First-principles data

| crystal | symmetry | system | experiment | theory | calculated bandgap energy [eV] |
|---|---|---|---|---|---|
| (11-20)-oriented wurtzite AsIn surface | No. 186 | 4.3 Å film | AsIn (wurtzite, P63mc): band gap = 0.48 eV (nanostructure, 10 K, polarized photocurrent spectroscopy) | r2SCAN | 2.1 |
| (100)-oriented tetragonal FOY surface | - | 7.6 Å film | bulk FOY (R-3m): band gap = 7.2 eV (powder) | HSE06@PBE | 5.5 |
| Hf2S6Zr | No. 12 | - | - | PBE0@PBE | 2.3 |
| (11-20)-oriented HgTe2Zn surface | No. 160 | 11.1 Å film | - | PBEsol | 0.9 |
| S3Se3Sn2Zr | - | 2D form | - | PBE | 0.6 |
| (100)-oriented rutile GeO2 surface | No. 136 | 13.3 Å film | bulk GeO2 (rutile, P42/mnm): band gap = 4.6 eV (single crystal, spectroscopic ellipsometry) | HSE06@PBE | 3.7 |
| Al3As4In3PSb | No. 8 | - | - | HSE06 | 1.5 |
| rutile-type ZrO2 | P42/mnm | (100) surface, 9.7 Å film | bulk ZrO2 (phase not stated): band gap = 5.8 eV (indirect) | HSE06 | 5.7 |
| zinc-blende CdS | F-43m | (110) surface, 6.2 Å film | bulk CdS (zincblende, F-43m): band gap = 2.37 eV | PBE0@PBE | 3.4 |
| (100)-oriented Mg2O4Sn surface | No. 55 | 7.8 Å film | - | PBEsol | 1.7 |
| LaPt2Si2 | P4/nmm | (100) surface, 6.5 Å film | bulk LaPt2Si2 (CaBe2Ge2 type, P4/nmm): band gap = 0 eV (a metal, no gap) | PBE | 0.0 |
| Ga3Hg2InSe8 | No. 5 | - | - | PBEsol | 0.8 |
| Ba3Sr2Al9 | R3m | - | - | PBE+D3 | 0.0 |
| (11-20)-oriented BeS2Zn surface | No. 160 | 5.4 Å film | - | PBEsol | 2.2 |
| (10-10)-oriented AuZn surface | No. 194 | 13.6 Å film | bulk AuZn (CsCl type, Pm-3m): band gap = 0 eV (a metal, no gap) | PBEsol | 0.0 |
| (110)-oriented pyrite-type Se2Zn surface | - | 8.8 Å film | - | HSE06@PBE | 1.8 |